DFT results

Crystal; Space group; Case; Method; Remark; Result; experiment
lanthanum aluminate; C2/m, no. 12; -; MACE-MPA-0 (machine-learned potential); -; heat of formation -3.10 eV per atom; La2Al2O6 (R-3c): formation enthalpy = -3588 kJ/mol, or -3.7185 eV/atom (298 K)
Ba2ZrTiO6; P4/mmm, no. 123; -; PBEsol; without LO-TO splitting; top zone-centre optical mode 694 cm^-1; -
BiTaSe4; Cmmm, no. 65; -; PW91; -; density of states within about 0.2 eV of the Fermi energy 0.219 states/eV per atom; -
hcp Co; P63/mmc; +0.8% biaxial strain in the (0001) plane; PBEsol; -; V/N 10.5 Å^3/atom; unstrained Co (P63/mmc): volume = 11.07 Å³/atom (diffraction)
Pb3SnSe4; P4/mmm, no. 123; uniaxial strain ∥ [110]: +2.4%, transverse dimensions constant; HSE06; -; computed minimum direct band gap 0.447 eV; -
CdZnSSe; R3m; +1% biaxial strain in the (0001) plane; PET-OMat-S (machine-learned potential); -; V/N 25.2 Å^3/atom; -
SnGe3Si2N8; C2, no. 5; -; PBEsol; -; "a-axis length 9.555 Å; b-axis length 6.878 Å; unit-cell parameter c 6.688 Å; ρ 5.312 g cm⁻³; mean nearest-neighbour (NN) spacing 1.782 Å; β (conventional cell) 134.1 deg"; -
MgCd5Se3Te3; P3m1, no. 156; -0.5% axial strain in the [0001] direction; PBEsol; -; strain averaged over the two transverse directions 0.154 %; -
ordered InSe0.75S0.25; P3m1, no. 156; +0.5% axial strain in the [1-100] direction; PBE+D3(BJ); -; "a-axis length 4.001 Å; unit-cell parameter c 16.40 Å; ρ 5.339 g cm⁻³; mean nearest-neighbour (NN) spacing 2.625 Å; shortest S–neighbor distance in the first coordination shell 2.559 Å; largest S–ligand distance in the first coordination shell 2.562 Å"; -
ordered AlP0.2As0.8; R3m, no. 160; under biaxial strain of +0.5% in the (0001) plane; revTPSS; -; computed E_gap 1.44 eV; -
1T-NiTe2; P-3m1; -3% uniaxial strain along [0001]; PBE+D3(BJ); -; lowest Γ-point phonon frequency excluding acoustic modes (imaginary reported as negative) 83.73 cm^-1; -
Ag2ZnSnTe4; I-42m, no. 121; -1.5% axial strain in the [001] direction; PBEsol; -; "a-axis length 6.274 Å; unit-cell parameter c 12.58 Å; ρ 6.107 g cm⁻³; mean nearest-neighbour (NN) spacing 2.686 Å; shortest Ag–neighbor distance in the first coordination shell 2.712 Å; largest Ag–ligand distance in the first coordination shell 2.712 Å"; -
NbSiC2; P3m1, no. 156; -; PET-MAD-S 1.6 (machine-learned potential); -; "elastic stiffness constant C44 72.46 GPa; Poisson's ratio (Hill) 0.277; polycrystalline longitudinal sound velocity 8.317 km s⁻¹; polycrystalline transverse sound velocity 4.622 km s⁻¹; Debye temperature (elastic) 665.1 K"; -
Li2NiIn; F-43m, no. 216; under biaxial strain of +2.4% in the (111) plane; SevenNet-0 (machine-learned potential); -; V/N 15.6 Å^3/atom; -
ZrCo6Ge6; P6/mmm; +1% biaxial strain in the (0001) plane; PBE; -; V/N 13.5 Å^3/atom; unstrained ZrCo6Ge6 (P6/mmm): volume = 13.32 Å³/atom (diffraction)
Ba2AlSbO6; P4/mmm, no. 123; -; r2SCAN; -; lowest Γ-point phonon frequency excluding acoustic modes (imaginary reported as negative) 115.0 cm^-1; -
TaSi2CGe2; P3m1, no. 156; -; PET-OMAD-S (machine-learned potential); -; heat of formation 0.25 eV per atom; -
GaAl2Bi3; P3m1, no. 156; -; PBEsol; -; "ρ 6.508 g cm⁻³; mean nearest-neighbour (NN) spacing 2.744 Å; a-axis length 4.489 Å; unit-cell parameter c 10.97 Å; ⟨d⟩ from the Bi site to its 4 NNs 2.747 Å"; -
ZrSiC2; P6_3mc, no. 186; -; PBEsol; -; "ρ 4.508 g cm⁻³; mean nearest-neighbour (NN) spacing 1.951 Å; a-axis length 3.355 Å; unit-cell parameter c 10.83 Å; ⟨d⟩ from the Zr site to its 4 NNs 2.135 Å"; -
Ga3AsBi2; Imm2, no. 44; -; PBEsol; -; V/N 28.5 Å^3/atom; -
Ta2O5; I4/mmm; -; AM05; -; computed minimum direct band gap 1.595 eV; Ta2O5 (Amm2): band gap = 4.0 eV (powder, diffuse reflectance)
ferrous sulfate; Cmcm, no. 63; fixed FeSeO4 cell; HSE06; -; computed E_gap 0.00 eV; -
lithium orthotellurate; R-3, no. 148; under biaxial strain of +2.4% in the (0001) plane; PBE; -; mean in-plane stress σ∥ (positive = tensile) 3.085 GPa; -
HgZn5O6; P3m1, no. 156; -; SevenNet-0 (machine-learned potential); -; lowest Γ-point phonon frequency excluding acoustic modes (imaginary reported as negative) 20.65 cm^-1; -